Calculated properties

1. Ba₁₆MoGe₁₆Si₁₅ in R3, no. 146: HSE06 hybrid DFT calculated electronic band gap 0.56 eV
2. SmBiTe₃ in R3m, no. 160: HSE06+D3 (remark: 4f levels left out) calculated electronic band gap 1.14 eV
3. RbPt2Te3 in R-3m: r²SCAN+rVV10 calculated electronic band gap 0.66 eV
4. delafossite silver aluminate in R3̄m, no. 166: HSE06 hybrid DFT calculated electronic band gap 2.83 eV [measured: optical gap 3.6 eV (powder, diffuse reflectance)]
5. hexagonal lithium iodide: DD-r²SCANH with spin-orbit coupling calculated electronic band gap 6.56 eV [measured: LiI (P63mc): optical gap 6.12 eV (film, exciton spectrum)]
6. LaOs₄Ge₆ in I4̄2m, no. 121: r2SCAN meta-GGA calculated electronic band gap 0.00 eV
7. thallium(III) sulfide in R3̄m, no. 166: HSE06 hybrid DFT calculated electronic band gap 0.23 eV
8. iron dititanate in C2/c, no. 15: HSE06 hybrid DFT calculated electronic band gap 1.77 eV
9. Ba₄Sb₄Se₁₁ in Pnnm, no. 58: HSE06 hybrid DFT calculated electronic band gap 1.70 eV
10. MnP4 in Cc: HSE06 hybrid DFT calculated electronic band gap 1.72 eV [measured: MnP4 (monoclinic 8-layer (8L), C2/c): band gap 0.28 eV (single crystal, thermal gap, twice the resistivity activation energy, resistivity vs temperature)]
11. SrGeO₂ in Pmmn, no. 59: HSE06 hybrid DFT calculated electronic band gap 2.88 eV
12. wurtzite zinc oxide in P6₃mc, no. 186: an optimally tuned hybrid with spin-orbit coupling calculated electronic band gap 3.23 eV [measured: band gap 3.2 eV (bulk)]
13. BaCaSn in Pnma, no. 62: HSE06 hybrid DFT calculated electronic band gap 0.63 eV
14. Sb2Te2S in R-3m: HSE06 hybrid DFT (remark: without spin-orbit coupling) calculated electronic band gap 0.34 eV
15. Te17Se12 in P1: r²SCAN+rVV10 calculated electronic band gap 0.40 eV
16. Pt₄Cu₃Ge in I4/mmm, no. 139: r2SCAN meta-GGA calculated electronic band gap 0.00 eV
17. BiSbTe₃ in P2/m, no. 10: HSE06 hybrid DFT calculated electronic band gap 0.47 eV
18. ZnBe₄Te₅ in I4̄, no. 82: r²SCAN+rVV10 calculated electronic band gap 2.37 eV
19. Li₄Co₃Ti₃Nb₂O₁₆ in Cm, no. 8: r2SCAN meta-GGA calculated electronic band gap 0.95 eV
20. Zn₄TeSe₃ in P4̄3m, no. 215: DD-r²SCANH with spin-orbit coupling calculated electronic band gap 2.28 eV
21. Mg2ZnAs2 in P3m1: r2SCAN meta-GGA calculated electronic band gap 0.95 eV
22. yttrium aluminium monoclinic (YAM): HSE06 hybrid DFT calculated electronic band gap 6.03 eV
23. BaZn(CN₂)₂ in Pbca, no. 61: DD-r²SCANH with spin-orbit coupling calculated electronic band gap 6.27 eV
24. β-indium monoselenide: HSE06 hybrid DFT calculated electronic band gap 1.20 eV [measured: band gap 1.34 eV (single crystal, 17 K, optical absorption edge)]
25. CsAgO in I4/mmm, no. 139: HSE06 hybrid DFT calculated electronic band gap 2.76 eV
26. magnesium molybdate in I4₁/a, no. 88: HSE06 hybrid DFT calculated electronic band gap 3.91 eV [measured: MgMoO4 (C2/m): optical gap 4.97 eV (the energy at which the edge's Urbach tails converge, from 100 to 500 K, by optical absorption, on a single crystal)]
27. InGaSnO₅ in P2/m, no. 10: HSE06 hybrid DFT calculated electronic band gap 3.29 eV
28. Ba8Sr8Ca8Mo7TeO48 in F-43m: HSE06 hybrid DFT calculated electronic band gap 3.53 eV
29. Bi₄TeS₅ in Cm, no. 8: r²SCAN+rVV10 calculated electronic band gap 0.77 eV
30. BeGeP₂ in I4̄2d, no. 122: HSE06+D3 calculated electronic band gap 1.51 eV
31. Cu₂₃SnO₂₄ in P1̄, no. 2: r²SCAN+U calculated electronic band gap 0.72 eV
32. Na₈Si₇O₁₈ in R3̄m, no. 166: HSE06 hybrid DFT calculated electronic band gap 6.54 eV